Calculated properties

Compound	Symmetry	Case	measured	Theory	Atomic volume [Å³ per atom]
In2AlP2As	P3m1	-	-	GGA-PBEsol	24.5
V2Ru3Zn	P4/mmm	-1.6% uniaxial strain along [001]	-	BEEF-vdW	13.7
sodium oxide (Na₂O)	Fm-3m	-	volume = 14.25 Å³/atom (diffraction)	PET-MAD-S 1.6+D3(BJ) (machine-learned potential)	13.4
Y₃Sb₂Se	C2/m	-	-	HSE	27.7
K₂YO₆I	Fm-3m	+3% biaxial strain in the (001) plane	-	HSE	14.5
ZnGeAsSb	Cc	-	-	PET-MAD-S 1.6 (machine-learned potential)	25.3
YMoN₃	Pmc2₁	-	-	HSE	12.9
β-gallium oxide	C2/m	+1.5% biaxial strain in the (010) plane	unstrained Ga2O3 (C2/m): volume = 10.44 Å³/atom (273 K, diffraction)	PET-OMAD-S (machine-learned potential)	10.8
Au₂Cu	P-1	-	-	HSE	15.7
Ag₂HgSiS₂Se₂	Fmm2	-	-	r2SCAN+SOC	24.0
MAX-phase Ti₂AlN	-	-	-	GGA-PBEsol	12.9
SrPd₄In	F-43m	-	-	rev-vdW-DF2	18.8
Sr₂CdBi₂	Cmc2₁	-	-	optB88-vdW	36.6
Fr₃CsBr₄Cl₄	Amm2	-	-	SOGGA	40.9
Sr₂Mg₂SiGe	P4mm	-1.5% uniaxial strain along [110]	-	GGA-PBEsol	25.1
Cu2CdGeSe3Te	Cm	-0.5% uniaxial strain along [010]	-	r²SCAN	24.4
TaNb₂P₃	Imm2	-	-	HISS	15.5
Ti₂Zn₂Sn	Cmmm	-	-	GGA-PBEsol	16.2
AgCaAsS₄	I-4	-	-	GGA-PBEsol	24.2
FeB2	P6/mmm	-	volume = 8.12 Å³/atom (diffraction)	GGA-PBEsol	7.1
RaPdBr₆	R-3m	-	-	PET-MAD-S 1.6 (machine-learned potential)	32.1
Hf₂ZrTi₃N₆	C2/m	+1.6% uniaxial strain along [100]	-	HSE03+SOC	10.6
LuTl₂InCl₆	R3	-	-	GGA-PBEsol	32.0
VCuPd₂	I-4m2	-	-	GGA-PBEsol	13.4
Sr2SeH2	P-3m1	-	-	PBE0-1/3	22.5
Hf₆AuSn	Pm-3	-	-	GGA-PBEsol	20.2
WAsO₄	Amm2	-	-	PET-OMAD-S (machine-learned potential)	15.8
CuAu-ordered GaAlAs2	P-4m2	-	-	r²SCAN	22.8
Sc₂AlGaN₄	C2/m	-	-	HISS	9.9
Hf₈CN	Fm-3m	-	-	r²SCAN	18.5
LiLa₂AuO₂Te₂	P-4m2	+1.5% biaxial strain in the (001) plane	-	r2SCAN+D3(BJ)	21.6
KRbAu₂	P4/mmm	-	-	r²SCAN	32.3